DFT results

Task: estimate the HSE06 result for rhombohedral TiSnO3 (R3m, No. 160).
Answer: computed least direct gap 2.82 eV and computed band gap with spin-orbit coupling 2.65 eV
As measured, TiSnO3 (R-3) has a band gap of 1.82 eV (powder, diffuse reflectance).

Q: What does r2SCAN give for tetragonal RbPO3 (rubidium polyphosphate) (P-421c, No. 114)?
A: The computed least direct gap is 6.05 eV.

Q: What does HSE06+D3 give for TeS2 (R-3m)?
A: The computed least direct gap is 0.79 eV, the computed band gap with spin-orbit coupling is 0.62 eV, the density is 4.52 g/cm³ and the energy above competing phases is 140 meV/atom.

Q: What does HSE06 give for orthorhombic Ac2O3 (actinium sesquioxide) (Cmcm, No. 63)?
A: The computed least direct gap is 4.79 eV and the computed band gap with spin-orbit coupling is 4.57 eV.

Q: What does HSE06 give for ScS2 (C2/m)?
A: The computed least direct gap is 2.39 eV.

Q: What does HSE06 give for orthorhombic KNaSrHgSbAs (Pmc21, No. 26)?
A: The computed least direct gap is 0.63 eV.

Q: What does HSE06 give for trigonal KAlSnSb2 (P3m1, No. 156)?
A: The computed least direct gap is 1.26 eV.

Q: What does HSE06 give for orthorhombic Cu3O2 (Cmmm, No. 65)?
A: The computed least direct gap is 2.04 eV, the density is 4.62 g/cm³ and the energy above competing phases is 12 meV/atom.

Task: estimate the r2SCAN result for monoclinic ordered BeSiAs1.5P0.5 (C2, No. 5).
Answer: computed least direct gap 1.34 eV

Q: What does HSE06 give for alpha-hexaboron monoxide?
A: The computed least direct gap is 2.81 eV.

Task: estimate the HSE06 result for trigonal BeSi6C6 (P-3m1, No. 164).
Answer: computed least direct gap 2.62 eV, density 2.96 g/cm³ and energy above competing phases 124 meV/atom

Q: What does HSE06 give for monoclinic Tl3BiF6 (P21/c, No. 14)?
A: The computed least direct gap is 4.19 eV.

Task: estimate the HSE06 result for SnSi4 (Cmcm).
Answer: computed least direct gap 0.94 eV

Task: estimate the HSE06 result for triclinic GaZr2TaO8 (P-1, No. 2).
Answer: computed least direct gap 5.38 eV

Task: estimate the HSE06 result for cubic Sr6CBi2 (Fm-3m, No. 225).
Answer: computed least direct gap 0.68 eV

Task: estimate the HSE06 result for trigonal MgCdZnP2 (P3m1, No. 156).
Answer: computed least direct gap 1.76 eV